DFT (PBEsol) run on FeNiB₂ (space group Amm2), -0.5% equibiaxial strain in (001) finished: N(E) within ~0.2 eV of EF = 0.454 states/eV per atom, mean carrier speed at the Fermi energy = 3.028 10⁵ m/s, degree of spin polarisation around EF = 5.77 %, largest single-site spin moment (m_max) = 0.934 μ_B, elastic strain energy = 0.634 meV atom⁻¹, average in-plane normal stress (+ tensile, − compressive) = -2.592 GPa
DFT (r2SCAN) run on B2 NiAl finished: N(E) within ~0.2 eV of EF = 0.412 states/eV per atom, mean carrier speed at the Fermi energy = 7.312 10⁵ m/s
DFT (r2SCAN) run on rock-salt HfN finished: N(E) within ~0.2 eV of EF = 0.294 states/eV per atom, mean carrier speed at the Fermi energy = 11.20 10⁵ m/s, G_VRH = 171.7 GPa, E_Hill = 430.8 GPa, elastic stiffness c11 = 631.5 GPa, elastic stiffness c12 = 122.4 GPa; vs expt.: shear modulus 202 GPa (cubic), Young's modulus 420 GPa (ceramic, 298 K, 5% porosity), C11 679 GPa (295 K, neutron scattering), C12 119 GPa (rock salt)
DFT (PBEsol) run on Pd₂Ge (space group P6₃/mmc), at 4.5 GPa finished: N(E) within ~0.2 eV of EF = 0.482 states/eV per atom
DFT (LDA) run on tetragonal ZrH₂ finished: N(E) within ~0.2 eV of EF = 0.188 states/eV per atom, unscreened plasma energy averaged over polarisation directions = 3.776 eV, ab-plane unscreened plasma frequency = 3.717 eV, c-axis Drude plasma frequency = 3.892 eV, bulk resistivity × MFP, directional mean = 19.56 10⁻¹⁶ Ω m², (ρλ)_ab = 20.20 10⁻¹⁶ Ω m²
r2SCAN+D4 run on theta-Al₂Cu (space group I4/mcm) finished: N(E) within ~0.2 eV of EF = 0.317 states/eV per atom
optB88-vdW run on MoIrSi (space group F-43m) finished: N(E) within ~0.2 eV of EF = 0.763 states/eV per atom, mean carrier speed at the Fermi energy = 3.651 10⁵ m/s
DFT (r2SCAN) run on PtNi₂Al₃ (space group Fmm2), ε = +2.4% along [100], all other strain components zero finished: N(E) within ~0.2 eV of EF = 0.375 states/eV per atom, elastic strain energy = 6.002 meV atom⁻¹, stress along the uniaxial loading direction (positive for tension) = 5.895 GPa
DFT (r2SCAN) run on RbBiRu₂O₆ (space group P4/mmm) finished: N(E) within ~0.2 eV of EF = 0.438 states/eV per atom
DFT (LDA) run on Si₅C₃Ge₂ (space group I-4m2), -1.5% equibiaxial strain in (001) finished: N(E) within ~0.2 eV of EF = 0.199 states/eV per atom
SCAN run on rutile WO₂ (space group P4₂/mnm) finished: N(E) within ~0.2 eV of EF = 0.243 states/eV per atom
MS2 run on CoBiSbTe₄, two-dimensional structure finished: N(E) within ~0.2 eV of EF = 0.363 states/eV per atom, degree of spin polarisation around EF = 89.18 %, largest single-site spin moment (m_max) = 1.106 μ_B